First-principles data

Q: What does r2SCAN meta-GGA give for ScGaO3 in R3c?
A: The volume is 10.6 Å³ per atom.

Task: estimate the r2SCAN meta-GGA result for the (131) surface of Ti4Fe2As3 in Amm2.
Answer: adsorption energy of whole H2 in r2SCAN -0.40 eV

Q: What does r2SCAN meta-GGA give for Rh31Cu in Pm-3m (no spin)?
A: The formation energy is 0.01 eV per atom.

Q: What does r2SCAN meta-GGA give for Mg2SnN in P63/mmc?
A: The density is 4.47 g/cm³, the energy above competing phases is 62 meV/atom, the cohesive energy is 3.43 eV/atom and the states at Fermi level is 0.25 per eV per atom.

Task: estimate the r2SCAN+U result for a neutral vacant Mn site in MgMn3O4 in Pm-3m (manganese chemical potential at its upper limit).
Answer: formation energy 2.49 eV

Task: estimate the G0W0@r2SCAN result for spinel CdGa2O4 in Fd-3m (start: r²SCAN).
Answer: least direct gap by G0W0 from r2SCAN 3.94 eV and excess of the least direct gap over the band gap by G0W0 from r2SCAN 0.12 eV
In the lab, it shows a band gap of 3.5 eV (powder, diffuse reflectance).

Q: What does r2SCAN meta-GGA give for Y4SnS2 in Cmcm?
A: The elongation of the equilibrium shape is 1.15, the flatness of the equilibrium shape is 1.02, the share of the equilibrium shape on its main form of face is 51 %, the mean surface energy of the equilibrium shape is 0.898 J/m², the formation energy of a 5 nm particle is -1.416 eV per atom and the sphericity of the equilibrium shape is 0.89.

Q: What does r2SCAN meta-GGA give for Ba2PtCu in R3m?
A: The bulk modulus is 20 GPa.

Q: What does HSE06 hybrid DFT give for Sc3CrO6 in R-3?
A: The theoretical band gap is 5.01 eV.

Task: estimate the r2SCAN+rVV10 result for BaPb2Br6 in P-31m.
Answer: net magnetic moment 0.00 μB per atom

Q: What does r2SCAN meta-GGA give for La2ZnGe3 in Imm2?
A: The bulk modulus is 74 GPa.

Q: What does r2SCAN+rVV10, against HSE06's band edges give for a Cr-for-Al substitution in InAl3Sb4 in P-43m?
A: The defect's donor level, below the conduction-band bottom is 1.42 eV, the defect's acceptor level, above the valence-band top is 0.73 eV and the defect's deepest level, from the nearer band edge is 0.73 eV.

Task: estimate the r2SCAN meta-GGA result for L21 Co2TiSi.
Answer: formation energy -0.69 eV per atom
Experiment gives it a formation enthalpy of -245.6 kJ/mol (powder, 298 K, high-temperature direct synthesis calorimetry).

Q: What does r2SCAN meta-GGA give for Sr2FePdO6 in I4/m?
A: The theoretical band gap is 0.00 eV.

Q: What does r2SCAN+rVV10 give for the (01-13) surface of SrInGeH in P3m1 (remark: may be polar)?
A: The surface energy is 0.89 J/m².

Q: What does DFT (PBEsol) give for TiNb4C4 in I4/m?
A: The net magnetic moment is 0.00 μB per atom.